Formula & Space group & experiment & Theory & Remark & Formation energy [eV per atom] \\
\hline
Al$_3$Ir & #13 & - & DFT (PBEsol) & - & -0.47 \\
RuNbZr$_2$N$_4$ & #25 & - & DFT (PBEsol) & - & -1.09 \\
Ga$_3$Ag$_2$Ba & #191 & - & r2SCAN+D3(BJ)-ATM & - & -0.28 \\
ZrTaV10 & C2/m & - & MACE-MPA-0 (machine-learned potential) & - & 0.09 \\
RhTiP & #216 & - & r2SCAN meta-GGA & - & -1.10 \\
VGaBa$_2$O$_6$ & #225 & - & DFT-LDA & - & -2.84 \\
Au$_2$Cs$_3$I & #123 & - & SevenNet-0 (machine-learned potential) & - & -0.76 \\
wurtzite BN & - & formation enthalpy -263.2 kJ/mol (powder, 298.15 K, fluorine bomb calorimetry) & vdW-DF-cx & doubtful: it includes the strain energy of another functional's geometry & -1.36 \\